Simulation summary

| formula | space group | case | method | remark | result | lab value |
|---|---|---|---|---|---|---|
| CrB-type VB | - | -2.4% [010] uniaxial strain | WC | - | calculated band-gap energy 0.00 eV | unstrained VB (Cmcm): band gap 0 eV (metallic, no gap) |
| rhombohedral Sb₂Te₃ | R3̄m, no. 166 | [11̄00]–[112̄0] shear strain: +3.6% | r²SCAN+D3(BJ) | - | average nearest-neighbor distance 3.013 Å; smallest first-neighbour distance of antimony 2.978 Å; distance from Sb to its farthest first-shell neighbor 3.170 Å | - |
| LaTaO4 | Cmc21 | +2% uniaxial strain along [010], other dimensions held | rev-vdW-DF2 | - | strain energy per atom 2.819 meV atom⁻¹; stress along the uniaxial loading direction (positive for tension) 3.028 GPa | - |
| Co2PtNiAlSi | I212121 | -1% biaxial strain in the (100) plane | HSE06 hybrid DFT | - | density of states N(E) averaged over approximately EF ± 0.4 eV 0.490 states/eV per atom; strain energy per atom 2.483 meV atom⁻¹; average in-plane stress (tensile positive) -3.033 GPa | - |
| CaN₆ | P2₁/m, no. 11 | - | SCAN+rVV10 | - | electron band mass 1.21 m0 | - |
| Mg₄PtCu | I422, no. 97 | - | r2SCAN meta-GGA | - | lowest ω_opt(Γ) (< 0 if imaginary) 120.2 1/cm | - |
| Cu₂CoI₄ | I4̄2m, no. 121 | - | WC | - | maximum spin magnetic moment on a single atom 2.016 μB | - |
| YLu2F3Br6 | C2/m | - | DD-r²SCANH | - | calculated band-gap energy 6.50 eV | - |
| TiRu₂RhAl₂ | Cmmm, no. 65 | - | PBEsol+DMFT | - | max. long-lived d moment (PM state) 0.066 μB; maximum short-time (τ = 0) d-shell moment 1.524 μB; m*/m_band 1.110 | - |
| ordered Ge₀.₂₅Si₀.₇₅ | P2/m, no. 10 | under biaxial strain of -1.5% in the (010) plane, other dimensions fixed | HISS | - | calculated Eg^dir 0.924 eV; strain energy per atom 7.527 meV atom⁻¹; average in-plane stress (tensile positive) -4.056 GPa | - |
| Sn₃TeSe₈ | R3̄m, no. 166 | - | r²SCAN+D3(BJ) | without LO-TO splitting | highest Γ-point phonon frequency 249 1/cm | - |
| Ca₃GaO | Pm3̄m, no. 221 | - | DFT (PBEsol) | - | lowest ω_opt(Γ) (< 0 if imaginary) 105.8 1/cm | - |
| Sc3HfAl8 | P3m1 | - | r2SCAN meta-GGA | - | cell volume per atom 17.7 Å³ per atom | - |
| Lu₂HfO₅ | C2/c, no. 15 | - | WC | doubtful: it includes the strain energy of another functional's geometry | heat of formation -3.66 eV/atom | - |
| V₂Ni | P3̄m1, no. 164 | - | PET-OMat-S (machine-learned potential) | - | C11 237.6 GPa; C12 172.3 GPa; C13 125.0 GPa; C33 283.3 GPa; C44 20.97 GPa | - |
| MgLiVO4 | Cmcm | at 5 GPa | HSE06 hybrid DFT | - | cell length a 5.546 Å; lattice constant b 8.457 Å; unit cell dimension c 6.117 Å; ρ 3.385 g/cm3; average nearest-neighbor distance 1.768 Å; smallest first-neighbour distance of vanadium 1.661 Å | MgLiVO4 (Cmcm): a = 5.628, b = 8.612, c = 6.238 Å (293 K, diffraction, on the paper's own axes) |
| La₂Ir₂Ni | Immm, no. 71 | +4.5% isotropic strain within the (001) plane | r2SCAN meta-GGA | - | cell volume per atom 22.1 Å³ per atom | - |
| B₅Bi₂As₂Sb | R3m, no. 160 | - | MACE-MPA-0 (machine-learned potential) | without LO-TO splitting | highest Γ-point phonon frequency 504 1/cm | - |
| TiGaAl | P4/nmm | - | HSE06 hybrid DFT | doubtful: it includes the strain energy of another functional's geometry | heat of formation -0.35 eV/atom | - |
| BaSrPt₂Ge₆ | Amm2, no. 38 | -1% [001] uniaxial strain | PET-MAD-S 1.6 (machine-learned potential) | without LO-TO splitting | highest Γ-point phonon frequency 217 1/cm | - |
| zinc-blende ZnS | - | [110]–[001] shear strain: +4.5% | HSE06+BSE | - | refractive index at 589 nm including excitonic effects 2.611 | unstrained ZnS (β, F-43m): refractive index 2.4 |
| BaCdGa | P6₃/mmc, no. 194 | in the unit cell of BaCdSn | DFT (PBEsol) | - | density of states N(E) averaged over approximately EF ± 0.2 eV 1.183 states/eV per atom | - |
| rock-salt ScS | Fm3̄m, no. 225 | - | HSE06 hybrid DFT | - | density of states N(E) averaged over approximately EF ± 0.4 eV 0.395 states/eV per atom | - |
| CsKNb2O6 | R3m | - | MACE-MPA-0 (machine-learned potential) | doubtful: the cell is unstable against strain in DFT | C11 151.4 GPa; C12 54.51 GPa; C13 25.88 GPa; C33 169.4 GPa; C44 14.48 GPa | - |
| Al₄CO₄ | Cmc2₁, no. 36 | +2% [010] uniaxial strain | PET-MAD-S 1.6 (machine-learned potential) | - | cell volume per atom 12.5 Å³ per atom | unstrained Al4CO4 (Cmc21): volume 12.46 Å³/atom (diffraction) |
| Li2SOH2 | Pmn21 | - | DFT (PBEsol) | - | lowest ω_opt(Γ) (< 0 if imaginary) 99.15 1/cm | - |
| Mg3ZnSeTe3 | Cm | +1.5% biaxial strain in the (100) plane | r2SCAN meta-GGA | - | cell volume per atom 31.2 Å³ per atom | - |
| InGaAl2As2Sb2 | P2 | - | HSE06 hybrid DFT | - | heat of formation -0.35 eV/atom | - |
| Li₂Ga₂SeTe₃ | C2, no. 5 | - | DFT (PBEsol) | - | lowest ω_opt(Γ) (< 0 if imaginary) 47.81 1/cm; average high-frequency dielectric constant 7.326; directionally averaged long-wavelength refractive index 2.707 | - |
| YNiHgGe2 | I-4m2 | +2.25% biaxial strain in the (001) plane, other dimensions held | r2SCAN meta-GGA | without LO-TO splitting | highest Γ-point phonon frequency 254 1/cm | - |
| NaInS₂ | P3̄m1, no. 164 | - | LMBJ | - | hole effective mass (harmonic mean over directions) 0.903 m0 | - |
| Na₂MnSnS₄ | I4̄, no. 82 | +1% isotropic strain within the (001) plane | PBE0 | - | calculated band-gap energy 3.72 eV | unstrained NaSn0.5Mn0.5S2 (alloy, trigonal, R-3m): band gap 0.7 eV |